At the TM level, the neutral point defect Al_Cu (next to 6 Al and 8 Cu) in Cu₄Al₃ (R3̄) (28-atom cell, Cu-rich) (remark: doubtful: it includes the strain energy of another functional's geometry) shows an energy of formation of 1.09 eV.

According to PBEsol, the (112̄0) face of KCuTe (P6₃/mmc) (4.4 Å film) has a CBM depth below vacuum of 2.02 eV.

At the HSE06 level, Mg₅ZnGa₄ (P4/mmm) (remark: doubtful: it includes the strain energy of another functional's geometry) shows a formation enthalpy of -0.09 eV/atom.

According to HSE06, the (010) face of Hg₂Zn₃S₅ (Imm2) (9.9 Å film) has a computed E_g^dir of 2.310 eV.

According to r²SCAN, TiNi₂Al₅ (I4/mmm) has a D(E) averaged from about 0.2 eV below to about 0.2 eV above E_F of 0.297 states/eV per atom.

According to PBEsol, the (112̄0) face of TiNb₂N₃ (P6̄m2) (7.3 Å film) has a D(E) averaged from about 0.2 eV below to about 0.2 eV above E_F of 0.495 states/eV per atom.

According to HSE06, the neutral point defect Vac_Se (site 5 of 5) in Hg₃Zn₅S₃Se₅ (P3m1) (48-atom cell) has a mean outward relaxation of the nearest neighbours around the defect of -0.287 Å and a maximum change in position of a host atom of 0.624 Å.

At the MVS level, the point defect Au_Be in wurtzite-derived BeSiN₂ (1 in 8) shows a net μ_spin per cell of 0.998 μ_B and a maximum atom-resolved spin moment of 0.474 μ_B.

According to r²SCAN, CaCu₂Al₂ (I4/mmm) has a D(E) averaged from about 0.4 eV below to about 0.4 eV above E_F of 0.464 states/eV per atom.

According to mBEEF, the neutral point defect Vac_Cd (site 1 of 2) in CdZn₂O₃ (Pm) (24-atom cell) has a net μ_spin per cell of 2 μ_B and a maximum atom-resolved spin moment of 0.447 μ_B.

At the HSE06 level, SrSnS₂ (Pmn2₁) shows a computed band gap of 0.92 eV.

According to r2SCAN+D4, InGa₃TeSe₃ (Cm) has an electron effective mass of 0.15 m0.

According to WC, RbK2I3 (P-3m1) has a computed largest energy gap near the Fermi level of 3.709 eV and a computed gap between the highest occupied and lowest unoccupied levels of 3.709 eV.

At the r²SCAN level, the neutral point defect Va_Ge in Ti₂V₂GeSi (P4mm) (24-atom cell, from the pure elements) shows an energy of formation of 4.05 eV.

According to r²SCAN, the (101̄0) face of Sc₄Au₃Sn (R3̄m) (5.6 Å film) has a computed band gap of 0.00 eV.

At the PBEsol level, the (100) surface of FePtNi2 (I-4m2) (5.4 Å film) shows an electron work function of 4.98 eV.

At the HSE06 level, Sr₂TiCrO₆ (Fm3̄m) shows a maximum atom-resolved spin moment of 1.928 μ_B.

According to PET-OMAD-S (machine-learned potential), Mg₂ZnSnSe₄ (I4̄2m) has a single-crystal elastic constant C11 of 61.37 GPa, a single-crystal elastic constant C12 of 42.85 GPa, a single-crystal elastic constant C13 of 39.02 GPa, a single-crystal elastic constant C33 of 39.75 GPa, a single-crystal elastic constant C44 of 3.15 GPa and a maximum phonon frequency at Γ (simulation cell) of 264.2 cm^-1.

At the r2SCAN+rVV10 level, the (010) surface of LiFeAl2O6 (C2/m) (16.8 Å film) (remark: not the ground state) shows an E_vac − E_VBM of 6.58 eV.

According to MGGAC, the (101̄0) face of AuInBi (P6₃mc) (7.8 Å film) (remark: doubtful) has an electron work function of 4.16 eV.

According to PBEsol, Ti₂Te (I4/mmm) has a formation enthalpy of -0.49 eV/atom.

At the HSE06+D3(BJ) level, the point defect Nb_Si in 1T-SiTe₂ (1 in 18) (remark: doubtful) shows a D(E) averaged from about 0.4 eV below to about 0.4 eV above E_F of 0.308 states/eV per atom.

According to LDA, a neutral Zn vacancy in Cu9ZnGa2 (P4/mmm) (48-atom cell) has a D(E) averaged from about 0.4 eV below to about 0.4 eV above E_F of 0.293 states/eV per atom.

At the r2SCAN+rVV10 level, the (112̄0) face of CoCu₂ (P6̄m2) (7.4 Å film) (remark: doubtful) shows a spin polarization ratio near the Fermi energy of -26.97 %.

At the HSE06 level, FeCo₆Ga₅ (Cmmm) shows a total magnetic moment per atom of 0.77 μB/atom.

At the DD-RSH-CAM level, the point defect Mo_Zr in orthorhombic SrZrO₃ (Pnma) (12.5% Mo) (remark: doubtful) shows a computed largest energy gap near the Fermi level of 3.332 eV.

At the AM05 level, the point defect Sc_Zr in Hf₄ZrCu (P4/mmm) (1 in 4) (remark: doubtful: it includes the strain energy of another functional's geometry) shows a substitution energy of 0.05 eV.

At the LDA level, Sr5Se4Te (I4/m) (remark: doubtful) shows an electron effective mass of 0.37 m0.

According to r2SCAN+SOC, a neutral Ga-on-Ag antisite (site 1 of 3) in La2Ag4ZnGa3 (P-4m2) (30-atom cell) has a D(E) averaged from about 0.4 eV below to about 0.4 eV above E_F of 0.554 states/eV per atom.

At the rVV10 level, a freestanding sheet of Sn₂NiF₆ (P3̄) (1 layer) shows a CBM depth below vacuum of 4.88 eV.

According to HSEsol+SOC, the (110) surface of CaLaPdAu (F-43m) (7.6 Å film) (remark: doubtful: it includes the strain energy of another functional's geometry) has a surface formation energy of 0.86 J m⁻².

Experimentally, TaC (Fm-3m) has a volume of 11.04 Å³/atom (diffraction). According to PET-MAD-S 1.6 (machine-learned potential), B1 TaC has a V/N of 11.1 A^3/atom.